{"compound": "Au₈Ir", "space_group": "I4/mmm", "method": "r²SCAN", "lattice parameter a [Å]": 8.649, "c [Å]": 4.116, "crystal density [g cm⁻³]": 19.07, "nearest-neighbor distance averaged over all atoms [Å]": 2.850, "shortest interatomic distance [Å]": 2.838}
{"compound": "UWC2", "space_group": "Pnma", "system": "(001) surface, 11.0 Å film", "method": "LDA+SOC", "work function Φ [eV]": 5.1}
{"compound": "zeta′-SnAu₅", "lab value": "a = 5.092, c = 14.333 Å (diffraction), density = 17.08 g/cm³ (ζ', hcp)", "method": "PBEsol", "lattice parameter a [Å]": 5.080, "c [Å]": 14.40, "crystal density [g cm⁻³]": 17.09, "nearest-neighbor distance averaged over all atoms [Å]": 2.896, "shortest interatomic distance [Å]": 2.881}
{"compound": "Bi₃SbS₂Te₄", "space_group": "Pm", "method": "rVV10", "calculated largest gap near E_F [eV]": 0.248, "calculated E_LUMO − E_HOMO [eV]": 0.248}
{"compound": "In₆Rh₅", "space_group": "Immm", "method": "LDA", "remark": "doubtful: it includes the strain energy of another functional's geometry", "formation energy [eV/atom]": -0.4}
{"compound": "ZnAu₂PtSc₄", "space_group": "R3̄m", "system": "Pt-site Ga (Ga_Pt), 1 in 4", "method": "SevenNet-0 (machine-learned potential)", "substitution energy E_sub [eV]": 1.3}
{"compound": "La3Al3Si", "space_group": "Imm2", "system": "(010) surface, 8.8 Å film", "method": "r²SCAN", "average DOS within approximately ±0.2 eV of the Fermi level [states/eV per atom]": 0.838}
{"compound": "MnCs₂Br₆", "space_group": "Fm3̄m", "method": "HSE06", "V/N [Å³ per atom]": 36}